Simulation summary

1. ternary skutterudite Rh2Ge3S3 (R-3): r2SCAN incompressibility 122 GPa
2. Mo1 Se1 Te1 (Pnma): r2SCAN+rVV10 incompressibility 41 GPa
3. S2 Ta3 Te4 (C2/m): r2SCAN+rVV10 incompressibility 34 GPa
4. cobalt aluminate spinel: r2SCAN+U incompressibility 211 GPa
5. Ta2Ru3Pd3 (Pmmm): r2SCAN incompressibility 265 GPa
6. Sc3AlSi2 (Cmcm): r2SCAN incompressibility 95 GPa
7. N6 Ta3 Zr1 (Pmc21): r2SCAN incompressibility 328 GPa
8. Sc3Se (Cmcm): r2SCAN+rVV10 incompressibility 75 GPa
9. orthorhombic palladium diselenide: r2SCAN+rVV10 incompressibility 45 GPa
10. O3 Si1 Sn1 (P2/c): r2SCAN incompressibility 44 GPa
11. K2PdS2 (Immm): r2SCAN+rVV10 incompressibility 41 GPa
12. B20 nickel monosilicide: PBEsol incompressibility 200 GPa [measured: bulk modulus 161 GPa (powder, diamond anvil cell XRD at room temperature)]
13. Fe3 Ga2 Si4 (Cmcm): r2SCAN incompressibility 188 GPa
14. Ca4 Cu3 Pd1 (Pmm2): r2SCAN incompressibility 43 GPa
15. Ca1 Cu1 Ge3 Sr1 (Fmmm): r2SCAN+rVV10 incompressibility 63 GPa
16. Al1 Li3 O5 Si1 (Pna21): r2SCAN incompressibility 90 GPa
17. hexagonal rhenium diboride: r2SCAN incompressibility 354 GPa [measured: bulk modulus 360 GPa (hexagonal ReB2, synchrotron powder XRD in diamond anvil cell)]
18. HgZnTe2 (P-4m2): r2SCAN+rVV10 incompressibility 48 GPa
19. pyroxene NaMnGe2O6: r2SCAN+U incompressibility 93 GPa
20. Cd2 Ir2 O7 (Fd-3m): PBEsol incompressibility 188 GPa
21. Cu2MgSnSe4 (copper magnesium tin selenide) (I-42m): r2SCAN+rVV10 incompressibility 62 GPa
22. Ag3 Ca4 In1 (R-3m): LDA incompressibility 48 GPa
23. Bi8 Co1 Ga15 P8 (C2): r2SCAN+rVV10 incompressibility 63 GPa
24. K2Li2SnTe4 (Fmm2): r2SCAN+rVV10 incompressibility 20 GPa
25. Ge4 Tm2 V3 (Pnma): r2SCAN incompressibility 105 GPa
26. Bi3 S6 Sb1 (Pmc21): r2SCAN+rVV10 incompressibility 35 GPa
27. As2 C2 Ti1 V3 (P3m1): PBEsol incompressibility 212 GPa
28. Bi2 O1 S2 (P4/nmm): r2SCAN+D4 incompressibility 70 GPa
29. Ru5 V4 Zn1 (P4/mmm): r2SCAN incompressibility 244 GPa
30. Ca24 Hf3 O32 Ru1 (Pm-3m): r2SCAN incompressibility 110 GPa
31. Ag16 Hg7 S24 Se8 Sn8 Ti1 (Cm): r2SCAN+rVV10 incompressibility 50 GPa
32. Gd1 Mo4 Na5 O16 (I41/a): r2SCAN incompressibility 55 GPa